SevenNet-0 (machine-learned potential) gives ZnCd2MgO4 [P3m1, trigonal] a V/N of 15 Å³ per atom. SevenNet-l3i5 (machine-learned potential) gives PtLi [Pm-3m, cubic] a V/N of 13 Å³ per atom. In experiments on PtLi (P-6m2), the volume is 13.62 Å³/atom (diffraction). DFT-PBE gives Ti3HfLa4O14 [R-3m, rhombohedral] a V/N of 13 Å³ per atom. SevenNet-l3i5 (machine-learned potential) predicts that Y2LuScO6 [P3m1] (P3m1 order with 20% unlike pairs) has a V/N of 13 Å³ per atom.